compound, space group, functional, result
tetragonal LaSnO, "P4/nmm, #129", DFT-PBEsol, K_0 68 GPa
rhombohedral Ca6N2Te3, "R-3c, #167", "an estimate of Ce³⁺'s light (PBEsol ΔSCF and a learned potential's force constants, scaled to measurement)", "estimated E_em (Ce³⁺, 5d→4f) 1.48 eV"